DFT results

Compound, Symmetry, Case, Theory, Remark, Result, experimental value
Fe2Pd7, P-62m, -, PBEsol, -, energy of formation 0.0 eV/atom, -
Co1 Pd1, No. 156, -, MACE-MPA-0 (machine-learned potential), -, volume 13 Å³/atom, -
K1 O3 Ta1, No. 221, optimized from Pm-3m input geometry, RPA@r2SCAN, -, energy of formation -2.9 eV/atom, "formation enthalpy = -1408 kJ/mol, or -2.919 eV/atom (perovskite, powder, calorimetry)"
Ga1 Li1 Pt1 Ti1, No. 216, -, PBEsol+DMFT, -, largest lasting moment of a d shell in the paramagnet 0.000 μB; largest instantaneous moment of a d shell 1.619 μB, -
Ag2 Mo1, No. 71, -, SevenNet-0 (machine-learned potential), -, volume 17 Å³/atom, -
Ba1 F1 Sc1 Sn1, No. 129, -, SevenNet-0 (machine-learned potential), doubtful: it relaxed to a cell whose proportions differ from the given one's by over 8%, lowest optical phonon at the zone centre (negative if imaginary) 57.93 cm⁻¹, -
Cu1 Ge1 La1, No. 187, "under biaxial strain of +1.5% in the (0001) plane, other dimensions fixed", r²SCAN, -, lowest optical phonon at the zone centre (negative if imaginary) 102.4 cm⁻¹, -
Al1 Cl4 Cs2 F4 Sc1, No. 139, -, r²SCAN, doubtful, hole mass (harmonic mean over directions) 1.557 m_e, -
Sb2 Sc2 Se3 Te3, No. 44, -, HSE06, -, density of states within about 0.2 eV of the Fermi level 0.343 states/eV per atom, -
Cu3 Sn1, No. 194, (112̄0)-plane biaxial strain: -2.4%, PBEsol, -, volume 14 Å³/atom, "unstrained Cu3 Sn1 (Cmcm): volume = 14.28 Å³/atom (293 K, diffraction)"
S2 Sn1, No. 166, at 3 GPa, LDA, -, theoretical smallest direct gap 1.188 eV, "S2 Sn1 (CdI2 type (C6), P-3m1) at ambient pressure: smallest direct gap = 2.88 eV (direct transition, optical absorption)"
Cl6 In1 Na2 Sc1, No. 146, "R3 ordered phase, 25% dissimilar pairs", HSE06, doubtful: it includes the strain energy of another functional's geometry, energy relative to the R3 order with 100% unlike pairs 0.912 meV/atom, -